First-principles data

With DFT (r2SCAN), we obtain for ScCuSrSe₃ (Cmcm, No. 63) a field gradient Vzz (Sr) of 1.54 ×10²¹ V/m², a field gradient's asymmetry (Sr) of 0.59, a quadrupole coupling size (Sr) of 11.3 MHz, a highest NQR line (Sr) of 1.83 MHz, a field gradient Vzz (Cu) of 0.73 ×10²¹ V/m² and a field gradient's asymmetry (Cu) of 0.55. Experimentally, MnSb2O6 (P321) has an ordered moment of 4.6 μB (for Mn, at 2.6 K, by neutron diffraction, on a powder). Calculations on MnSb₂O₆ (P321, No. 150) with hybrid DFT (HSE06) yield a sizes of the largest moments within atomic spheres (Mn) of 4.24 μB. Calculations on InPd₈Sr₃ (R3m, No. 160) with DFT (r2SCAN) yield a field gradient Vzz (In) of -0.63 ×10²¹ V/m², a field gradient's asymmetry (In) of 0.00, a quadrupole coupling size (In) of 11.8 MHz and a highest NQR line (In) of 1.97 MHz. With r2SCAN+U+rVV10, we obtain for Mn₂NaRb₃Br₉ (P3̄m1, No. 164) a plasma frequency of 0.87 eV, a rms Fermi velocity of 2.73 ×10⁵ m/s, a resistivity times mean free path of 182 ×10⁻¹⁶ Ω m², a lowest plasma frequency of 0.55 eV, a highest plasma frequency of 0.99 eV and a resistivity times mean free path along best axis of 143 ×10⁻¹⁶ Ω m². Calculations on Zr2Ag (C2/m) with DFT (r2SCAN) yield an interband ε2 (0.5 eV) of 66, an interband ε2 (0.75 eV) of 46, an interband ε2 (1 eV) of 38, an interband ε2 (1.25 eV) of 35, an interband ε2 (1.5 eV) of 30 and an interband ε2 (2 eV) of 25. Calculations on PaOBr₂ (R3m, No. 160) with r2SCAN+rVV10 yield an electrons per atom (filled shells, Pa 6d) of 1.7, a band centre from the Fermi level (filled shells, Pa 6d) of -5.59 eV, an electrons per atom (filled shells, Pa 5f) of 1.7, a band centre from the Fermi level (filled shells, Pa 5f) of -2.56 eV, an electrons per atom (filled shells, O 2p) of 4.5 and a band centre from the Fermi level (filled shells, O 2p) of -5.93 eV. With DFT (r2SCAN), we obtain for Rh₂YGeSi (I4mm, No. 107) a mean Bader charge (Y) of 1.77 e, a mean Bader charge (Rh) of -0.93 e, a mean Bader charge (Ge) of -0.32 e and a mean Bader charge (Si) of 0.41 e. Calculations on Mn₉Ca₂O₁₃ (P1̄, No. 2) with r2SCAN+U (remark: metallic, and in good metals electrons carry most of the heat) yield a bulk over shear modulus of 2.39, a longitudinal sound speed of 6.45 km/s, a transverse sound speed of 3.34 km/s, a mean sound speed of 3.74 km/s, a Debye temperature of 498 K and a minimum lattice thermal conductivity of 1.5 W/(m K). Calculations on InCsTe₂ (C2/c, No. 15) with r2SCAN+rVV10 yield a mean electron effective mass of 0.26 electron masses. With r2SCAN+U, we obtain for LaNiO₄ (P1̄, No. 2) a distance to the next valence band of its spin of 0.37 eV. With r2SCAN+rVV10, we obtain for AlSbSe₃ (Cmc2₁, No. 36) a gap slope with pressure of -77.7 meV/GPa, a calculated gap slope with log volume of 2.04 eV, a calculated least direct gap slope with log volume of 2.10 eV and a hydrostatic bulk modulus of 26.2 GPa. With DFT (r2SCAN), we obtain for InPdLa₂O₆ (P2₁/c, No. 14) a shear modulus of 52.9 GPa, a Young's modulus of 143 GPa, a Poisson ratio of 0.35, a density of 7.23 g/cm³, a hydrostatic bulk modulus of 155 GPa and a universal anisotropy index of 0.18.